Calculated properties

DFT (PBEsol) predicts that TiSn3S8 (space group R-3m) (+3% uniaxial strain along [11-20]) has an a of 7.318 Å, a unit-cell edge length c of 17.13 Å, a crystal density of 4.063 g cm⁻³, a ⟨dNN⟩ of 2.491 Å, a shortest Ti–neighbor distance in the first coordination shell of 2.433 Å and a first-shell Ti bond distance (max.) of 2.456 Å. DFT (PBE) gives a sheet of ordered W0.5Mo0.5Te2 an a of 3.549 Å, a lattice parameter b of 6.147 Å, a ⟨dNN⟩ of 2.731 Å and a height difference Δz between the highest and lowest atoms of 3.617 Å. DFT (PBEsol) gives In2GaAs3 (space group I-4m2) ((001) biaxial strain, ε = +3%) an a of 4.330 Å, a unit-cell edge length c of 17.30 Å, a crystal density of 5.368 g cm⁻³, a ⟨dNN⟩ of 2.581 Å, a shortest As–neighbor distance in the first coordination shell of 2.524 Å and a first-shell As bond distance (max.) of 2.644 Å. DFT (PBE) gives ordered Hf0.25Zr0.75O2 (space group P-4m2) an a of 3.616 Å, a unit-cell edge length c of 10.54 Å, a crystal density of 6.986 g cm⁻³ and a ⟨dNN⟩ of 2.076 Å. DFT (r2SCAN) predicts that CoAu2CuSn4 (space group P2/m) (+0.75% uniaxial strain along [001]) has an a of 5.293 Å, a lattice parameter b of 4.159 Å, a unit-cell edge length c of 7.248 Å, a crystal density of 10.32 g cm⁻³, a ⟨dNN⟩ of 2.629 Å and a shortest Co–neighbor distance in the first coordination shell of 2.615 Å. DFT (PBE) gives YAl5N6 (space group P3m1) an a of 3.222 Å, a unit-cell edge length c of 15.73 Å, a crystal density of 3.614 g cm⁻³, a ⟨dNN⟩ of 1.933 Å, a shortest Y–neighbor distance in the first coordination shell of 2.118 Å and a first-shell Y bond distance (max.) of 2.358 Å. DFT (PBE) gives a sheet of HfSnSe2Te2 (+2% in-plane uniaxial strain perpendicular to the shortest lattice vector) an a of 3.855 Å, a lattice parameter b of 7.165 Å, a ⟨dNN⟩ of 2.763 Å, a height difference Δz between the highest and lowest atoms of 3.394 Å, a shortest Se–neighbor distance in the first coordination shell of 2.620 Å and a first-shell Se bond distance (max.) of 3.042 Å. DFT (PBE) predicts that WGeSi (space group I4mm) (+1.5% biaxial strain in the (001) plane) has an a of 3.335 Å, a unit-cell edge length c of 8.032 Å, a crystal density of 10.58 g cm⁻³, a ⟨dNN⟩ of 2.639 Å, a shortest Ge–neighbor distance in the first coordination shell of 2.626 Å and a first-shell Ge bond distance (max.) of 2.737 Å. r²SCAN+D3(BJ) gives PBr3 (space group P6_3) an a of 6.648 Å, a unit-cell edge length c of 6.975 Å, a crystal density of 3.368 g cm⁻³, a ⟨dNN⟩ of 2.237 Å, a shortest Br–neighbor distance in the first coordination shell of 2.237 Å and a first-shell Br bond distance (max.) of 2.237 Å. Measurements on PBr3 (Pnma) find a density of 3.47 g/cm³ (from unit cell). DFT (PBEsol) gives Mg3ZnO4 (space group Pm-3m) an a of 4.228 Å, a crystal density of 4.444 g cm⁻³, a ⟨dNN⟩ of 2.114 Å and a d_min(Zn–any atom) of 2.114 Å. DFT (PBE) gives ordered InSb0.5As0.5 (space group P-4m2) (ordering with P-4m2 symmetry, 33% of pairs unlike) an a of 4.538 Å, a unit-cell edge length c of 12.80 Å, a crystal density of 5.370 g cm⁻³ and a ⟨dNN⟩ of 2.762 Å. DFT (PBE) gives Nb7Mn3Si8 (space group Cmmm) an a of 9.347 Å, a lattice parameter b of 16.16 Å and a unit-cell edge length c of 3.592 Å. DFT (PBEsol) gives ordered NiP0.5As0.5 (space group Amm2) (uniaxial strain ∥ [010]: +3%) an a of 4.875 Å, a lattice parameter b of 3.600 Å, a unit-cell edge length c of 17.96 Å, a crystal density of 7.058 g cm⁻³, a ⟨dNN⟩ of 2.321 Å and a shortest P–neighbor distance in the first coordination shell of 2.265 Å. PBE+U gives K2EuIn7 (space group Cmcm) an a of 5.111 Å, a lattice parameter b of 12.11 Å and a unit-cell edge length c of 20.14 Å. DFT (PBEsol) gives KTi2CP (space group P4mm) ((110) biaxial strain, ε = -0.75%) an a of 4.020 Å, a unit-cell edge length c of 6.563 Å, a crystal density of 2.784 g cm⁻³, a ⟨dNN⟩ of 2.301 Å, a shortest C–neighbor distance in the first coordination shell of 2.077 Å and a first-shell C bond distance (max.) of 2.077 Å. DFT (PBEsol) predicts that a sheet of PbO (uniaxially strained by +1% along a shortest lattice vector) has an a of 4.764 Å, a lattice parameter b of 5.491 Å, a ⟨dNN⟩ of 2.227 Å, a height difference Δz between the highest and lowest atoms of 2.706 Å, a shortest O–neighbor distance in the first coordination shell of 2.227 Å and a first-shell O bond distance (max.) of 2.479 Å. DFT (PBEsol) gives Ge9C (space group Cm) ((010) biaxial strain, ε = +1.5%) an a of 12.96 Å, a lattice parameter b of 3.837 Å, a unit-cell edge length c of 9.614 Å, a crystal density of 5.307 g cm⁻³, a ⟨dNN⟩ of 2.294 Å and a shortest C–neighbor distance in the first coordination shell of 2.030 Å. DFT (PBE) predicts that ordered SnS0.2Te0.8 (space group I4/mmm) ((001) biaxial strain, ε = +0.5%) has an a of 4.495 Å, a unit-cell edge length c of 31.44 Å, a crystal density of 5.939 g cm⁻³, a ⟨dNN⟩ of 3.066 Å, a shortest Te–neighbor distance in the first coordination shell of 3.122 Å and a first-shell Te bond distance (max.) of 3.334 Å. DFT (PBE) gives Fe9Ga2Al (space group I4/mmm) an a of 4.165 Å, a unit-cell edge length c of 16.73 Å, a crystal density of 7.657 g cm⁻³ and a ⟨dNN⟩ of 2.505 Å. PBE+D3(BJ) gives AuI (space group P4_2/ncm) ((001) biaxial strain, ε = +1.5%) an a of 4.334 Å, a unit-cell edge length c of 13.56 Å, a crystal density of 8.445 g cm⁻³, a ⟨dNN⟩ of 2.629 Å, a shortest Au–neighbor distance in the first coordination shell of 2.629 Å and a first-shell Au bond distance (max.) of 2.629 Å. Measurements on unstrained AuI (AuI type, tetragonal, P42/ncm) find a = 4.35 Å. Measurements on unstrained AuI (P42/ncm) find a density of 8.25 g/cm³ (293 K, pycnometry). DFT (PBE) predicts that Cr2CN (space group P-6m2) (uniaxial strain ∥ [0001]: -4.5%) has an a of 2.731 Å, a unit-cell edge length c of 9.931 Å, a crystal density of 6.730 g cm⁻³, a ⟨dNN⟩ of 2.004 Å, a shortest C–neighbor distance in the first coordination shell of 2.008 Å and a first-shell C bond distance (max.) of 2.012 Å. DFT (PBE) gives chalcopyrite ZnGeAs2 (space group I-42d) (+1% uniaxial strain along [001]) an a of 5.738 Å, a unit-cell edge length c of 11.48 Å, a crystal density of 5.059 g cm⁻³, a ⟨dNN⟩ of 2.485 Å, a shortest As–neighbor distance in the first coordination shell of 2.484 Å and a first-shell As bond distance (max.) of 2.485 Å. In the lab, unstrained ZnGeAs2 (I-42d) shows a density of 5.26 g/cm³ (298 K, pycnometry). In the lab, unstrained ZnGeAs2 (chalcopyrite, I-42d) shows a = 5.672, c = 11.153 Å (298 K). DFT (PBE) gives ordered CoGe0.25Si0.75 (space group R3) ((0001) biaxial strain, ε = -0.75%) an a of 6.288 Å, a unit-cell edge length c of 7.865 Å, a crystal density of 7.262 g cm⁻³, a ⟨dNN⟩ of 2.331 Å, a shortest Si–neighbor distance in the first coordination shell of 2.317 Å and a first-shell Si bond distance (max.) of 2.818 Å. DFT (PBE) gives B2 CoAl (pressure: 20 GPa) an a of 2.765 Å, a crystal density of 6.746 g cm⁻³, a ⟨dNN⟩ of 2.395 Å, a shortest Co–neighbor distance in the first coordination shell of 2.395 Å, a first-shell Co bond distance (max.) of 2.395 Å and a volume change of -8.760 %. Measurements on CoAl (Pm-3m) at ambient pressure find a = 2.86 Å. Measurements on CoAl (B2, Pm-3m) at ambient pressure find a density of 6.14 g/cm³ (from lattice parameters). DFT (PBEsol) gives W6AlSiC4 (space group P-6m2) (+1% uniaxial strain along [1-100]) an a of 3.086 Å, a unit-cell edge length c of 17.80 Å, a crystal density of 13.73 g cm⁻³, a ⟨dNN⟩ of 2.219 Å, a shortest W–neighbor distance in the first coordination shell of 2.091 Å and a first-shell W bond distance (max.) of 2.201 Å. DFT-LDA gives HgTe (space group P6_3/mmc) an a of 4.836 Å, a unit-cell edge length c of 6.435 Å, a crystal density of 8.363 g cm⁻³ and a ⟨dNN⟩ of 2.792 Å. Experiment gives HgTe (sphalerite, F-43m) a density of 8.0855 g/cm³ (298 K, X-ray density). DFT (PBE) gives La4VAl15 (space group R-3m) an a of 6.207 Å and a unit-cell edge length c of 37.27 Å. DFT (PBEsol) predicts that perovskite LuCrO3 ((001) biaxial strain, ε = +1%) (remark: not the ground state) has an a of 5.549 Å, a lattice parameter b of 7.500 Å, a unit-cell edge length c of 5.074 Å, a crystal density of 8.648 g cm⁻³, a ⟨dNN⟩ of 2.016 Å and a shortest Lu–neighbor distance in the first coordination shell of 2.169 Å. As measured, LuCrO3 (orthorhombic perovskite (GdFeO3 type), Pnma) has a = 5.502, b = 7.481, c = 5.179 Å (295 K, Pnma setting, neutron powder diffraction, on the paper's own axes). DFT (PBE) gives Sc2InN3 (space group Immm) an a of 3.253 Å, a lattice parameter b of 4.589 Å, a unit-cell edge length c of 9.687 Å, a crystal density of 5.667 g cm⁻³ and a ⟨dNN⟩ of 2.248 Å. DFT (PBEsol) predicts that HfMoN2 (space group P-6m2) has an a of 2.975 Å, a unit-cell edge length c of 5.514 Å, a crystal density of 11.88 g cm⁻³, a ⟨dNN⟩ of 2.180 Å, a shortest Mo–neighbor distance in the first coordination shell of 2.156 Å and a first-shell Mo bond distance (max.) of 2.156 Å. DFT (PBEsol) gives Y2CuO4 (space group I4/mmm) an a of 3.825 Å, a unit-cell edge length c of 11.55 Å, a crystal density of 5.999 g cm⁻³, a ⟨dNN⟩ of 2.092 Å, a shortest Cu–neighbor distance in the first coordination shell of 1.913 Å and a first-shell Cu bond distance (max.) of 1.913 Å. In the lab, it shows a = 3.86, c = 11.72 Å (powder, X-ray diffraction). DFT (PBE) predicts that Y4CdAs4S (space group R3m) (+2% uniaxial strain along [0001]) has an a of 4.481 Å, a unit-cell edge length c of 56.39 Å, a crystal density of 4.064 g cm⁻³, a ⟨dNN⟩ of 2.723 Å, a shortest Cd–neighbor distance in the first coordination shell of 2.623 Å and a first-shell Cd bond distance (max.) of 2.748 Å.